Simulation summary

compound & symmetry & system & observed & functional & result \\
\hline
Fe3Al & Fm-3m & - & a = 5.812 Å (cubic) & DFT (PBE) & a-axis length 5.738 Å \\
zinc blende indium antimonide & - & - & a = 6.48 Å (cubic), density = 5780 kg/m³ (zincblende, 298 K) & DFT (PBE) & a-axis length 6.637 Å; volumetric mass density 5.374 g cm⁻³; average nearest-neighbour interatomic distance 2.874 Å; average distance d$_{avg}$ from Sb to the 4 nearest atoms 2.874 Å \\
ordered Ta$_{0.5}$Nb$_{0.5}$N & Pmm2 & oxygen at the nitrogen position (next to 2 Nb and 4 Ta), doped with 6.25% oxygen & - & DFT (PBEsol) & a-axis length 2.868 Å; b 2.927 Å; cell parameter along the c axis 5.074 Å; average bond length at the dopant site (6 nearest neighbors) 2.242 Å; relative change in volume per atom 0.111 % \\
Hf$_5$Ga$_3$ & P6$_3$/mcm & germanium at the gallium position, doped with 8.33% germanium & - & DFT (PBEsol) & a-axis length 7.940 Å; cell parameter along the c axis 5.612 Å; average bond length at the dopant site (11 nearest neighbors) 2.935 Å; relative change in volume per atom -0.294 % \\
B1 sodium iodide & - & - & a = 6.473 Å (rocksalt, 298 K), density = 3.667 g/cm³ & r2SCAN meta-GGA & a-axis length 6.446 Å; volumetric mass density 3.717 g cm⁻³; average nearest-neighbour interatomic distance 3.223 Å; shortest interatomic distance d$_{min}$ 3.223 Å \\
Ba3Zr2O7 & I4/mmm & As substituting for O (site 2 of 3), 7.14% As & - & DFT (PBEsol) & a-axis length 4.187 Å; cell parameter along the c axis 22.89 Å; average bond length at the dopant site (2 nearest neighbors) 2.600 Å; relative change in volume per atom 6.038 % \\
dinickel boride & I4/mcm & phosphorus at the boron position, sublattice concentration 1/8 & - & r2SCAN meta-GGA & a-axis length 4.977 Å; cell parameter along the c axis 4.265 Å; average bond length at the dopant site (10 nearest neighbors) 2.212 Å; relative change in volume per atom 3.239 % \\
SnGeBi4Te8 & Cm & - & - & PBE+D3(BJ) & a-axis length 27.67 Å; b 4.361 Å; cell parameter along the c axis 7.565 Å; volumetric mass density 7.484 g cm⁻³; average nearest-neighbour interatomic distance 3.031 Å; β (conventional cell) 95.30 ° \\
ordered Ta$_{1.5}$Nb$_{0.5}$O$_5$ & Pm & - & - & r2SCAN meta-GGA & a-axis length 5.624 Å; b 3.563 Å; cell parameter along the c axis 12.06 Å; volumetric mass density 5.466 g cm⁻³; average nearest-neighbour interatomic distance 1.859 Å; β (conventional cell) 90.02 ° \\
BAl3N4 & P-43m & Co substituting for B, 1 in 4 & - & DFT-LDA & a-axis length 4.215 Å; average bond length at the dopant site (4 nearest neighbors) 1.921 Å; relative change in volume per atom 3.400 % \\
vanadium diselenide & P$\bar{3}$m1 & +1.5% biaxial strain in the (0001) plane & unstrained VSe2 (1T polytype, P-3m1): a = 3.358, c = 6.101 Å (300 K, powder X-ray diffraction) & PBE+D3(BJ) & a-axis length 3.342 Å; cell parameter along the c axis 5.915 Å \\
BiFe$_2$AlO$_6$ & R3 & lead at the bismuth position, sublattice concentration 1/4 & - & DFT (PBE) & a-axis length 5.226 Å; cell parameter along the c axis 14.25 Å; average bond length at the dopant site (6 nearest neighbors) 2.541 Å; relative change in volume per atom -0.319 % \\
Hf3Zr3N4O6 & Cm & C substituting for N (site 4 of 4), 1 in 8 & - & DFT (PBE) & a-axis length 10.61 Å; b 4.083 Å; cell parameter along the c axis 10.65 Å; average bond length at the dopant site (4 nearest neighbors) 2.183 Å; relative change in volume per atom 0.620 % \\
ordered Ta$_{0.5}$Nb$_{0.5}$Al$_3$ & Cmmm & biaxially strained by -0.75% in the (010) plane (tetragonal {001}) & - & DFT (PBEsol) & a-axis length 5.370 Å; b 8.559 Å; cell parameter along the c axis 5.370 Å \\
InSbSeTe$_2$ & R3m & - & - & rev-vdW-DF2 & a-axis length 4.222 Å; cell parameter along the c axis 29.29 Å; volumetric mass density 6.289 g cm⁻³; average nearest-neighbour interatomic distance 2.949 Å; average interlayer distance d 9.763 Å \\
LiF$_2$H & R$\bar{3}$m & cadmium at the lithium position, sublattice concentration 1/16 & - & DFT (PBE) & a-axis length 3.120 Å; cell parameter along the c axis 13.32 Å; average bond length at the dopant site (6 nearest neighbors) 2.492 Å; relative change in volume per atom 5.716 % \\
Pt2SSeTe2 & Pm & - & - & PBE+D3(BJ) & a-axis length 4.843 Å; b 3.879 Å; cell parameter along the c axis 6.716 Å; β (conventional cell) 90.18 ° \\
InGa$_2$N$_3$ & P3m1 & cadmium at the indium position (site 1 of 2), sublattice concentration 1/6 & - & DFT (PBEsol) & a-axis length 3.281 Å; cell parameter along the c axis 16.33 Å; average bond length at the dopant site (4 nearest neighbors) 2.163 Å; relative change in volume per atom -0.039 % \\
ScIn$_2$AlO$_6$ & R3 & zinc at the indium position (site 2 of 2), doped with 12.5% zinc & - & DFT (PBEsol) & a-axis length 5.252 Å; cell parameter along the c axis 13.99 Å; average bond length at the dopant site (6 nearest neighbors) 2.175 Å; relative change in volume per atom -0.811 % \\
TaWS2Se2 & P3m1 & - & - & PBE+D3(BJ) & a-axis length 3.289 Å; cell parameter along the c axis 12.34 Å \\
Rb$_3$InS$_3$ & C2/m & - & - & DFT (PBEsol) & a-axis length 8.901 Å; b 13.55 Å; cell parameter along the c axis 7.837 Å \\
GaAl$_5$N$_6$ & Cm & carbon at the nitrogen position (site 2 of 6), sublattice concentration 1/18 & - & DFT (PBE) & a-axis length 11.47 Å; b 3.164 Å; cell parameter along the c axis 7.459 Å; average bond length at the dopant site (4 nearest neighbors) 1.970 Å; relative change in volume per atom 0.940 % \\
Be$_2$MnCo & Fm$\bar{3}$m & aluminum at the cobalt position, sublattice concentration 1/8 & - & DFT (PBEsol) & a-axis length 5.279 Å; average bond length at the dopant site (8 nearest neighbors) 2.392 Å; relative change in volume per atom 1.863 % \\
Ir$_6$Pt & Immm & cobalt at the platinum position, doped with 14.3% cobalt & - & DFT (PBEsol) & a-axis length 2.713 Å; b 3.833 Å; cell parameter along the c axis 18.99 Å; average bond length at the dopant site (12 nearest neighbors) 2.690 Å; relative change in volume per atom -0.583 % \\